First-principles data

kesterite Cu₂ZnGeS₄ [I-4]; perturbation theory (r2SCAN); high-frequency dielectric constant used as input to AMSET: 8.2
Cu₉Au₅ [R-3m], (10-11) surface plane; r2SCAN; work function: 4.7 eV
SrLaMgTaO₆ [Pc]; HSE06; calculated electronic band gap: 5.9 eV
rhombohedral Al₄C₃ [R-3m]; HSE06+D3; volume: 11 Å³/atom [measured: volume = 11.42 Å³/atom (diffraction)]
PON [Cc]; r2SCAN; shear modulus of elasticity: 58 GPa; Young's modulus: 130 GPa
LaBeB₃O₇ [Pc]; r2SCAN; fully quasi-harmonic mean linear thermal expansivity at T = 300 K computed with r2SCAN: 7.2 10⁻⁶/K; absolute ratio of negative- to positive-Grüneisen mode contributions to thermal expansion at 300 K, calculated with r²SCAN: 0.00 %
NaCaTi₂W₂FeCo₃As₆ [Pm], temperature: 300; Boltzmann equation in r2SCAN; average lattice thermal conductivity at 300 K from the Boltzmann transport equation with r2SCAN: 8.09 W m⁻¹ K⁻¹; lattice thermal conductivity along the least conductive direction at 300 K (r2SCAN): 2.47 W m⁻¹ K⁻¹; r2SCAN anisotropy ratio (max/min) of the lattice thermal conductivity κL at 300 K: 4.6; mean relative phonon linewidth at 300 K (r2SCAN): 0.7 %; off-diagonal fraction κOD/κL at 300 K (BTE, r2SCAN): 2.52 %
AgIr₂Te₄ [P-3m1]; r2SCAN+rVV10, with independent particles; extinction coefficient k of the film at 365 nm: 2.15; real part of the film's complex refractive index at 365 nm: 2.23